AuCu3 in Pmmm, No. 47, (110) facet, thickness t = 6.4 Å; HSE06; calculated bandgap energy 0.0 eV; vs experimental value: bulk AuCu3 (Fm-3m): band gap = 0 eV (a metal, no gap)
Pd2AuZn, thin film exposing the (110) face, thickness ≈ 9 Å, Mg substituted for the outermost Au; PBEsol; calculated bandgap energy 0.0 eV
Rb2PdBr3I in Amm2, No. 38; PBEsol+DMFT; calculated bandgap energy 1.3 eV
PdTl2 in I4/mcm, No. 140, (101) facet, thickness t = 6.5 Å; HSE06; calculated bandgap energy 0.0 eV; vs experimental value: bulk PdTl2 (C16, I4/mcm): band gap = 0 eV (a metal, no gap)
Mg4Zr5 in I4/mmm, No. 139; HSE12s; calculated bandgap energy 0.0 eV
TaV3Ga2C2 in P3m1, No. 156, (11-20) facet, thickness t = 7.4 Å; HSE06; calculated bandgap energy 0.0 eV
PdSeS in P3m1, No. 156, 2D form, 2-layer stack; rev-vdW-DF2; calculated bandgap energy 0.0 eV; vs experimental value: bulk PdSeS (alloy, Pbca): band gap = 0.65 eV
V in Pm-3n, No. 223; HSE06; calculated bandgap energy 0.0 eV; vs experimental value: V (Im-3m): band gap = 0 eV (a metal, no gap)
Zr4CuAs in P4/mcc, No. 124; HSE06; calculated bandgap energy 0.0 eV
Co2AgAl in P3m1; r2SCAN+rVV10; calculated bandgap energy 0.0 eV
La3NiSn in P6_3/mmc, No. 194, (10-10) facet, thickness t = 6.4 Å; PBEsol+DMFT; calculated bandgap energy 0.0 eV
Nb4Cr4Sn in Imm2, No. 44; PBEsol; calculated bandgap energy 0.0 eV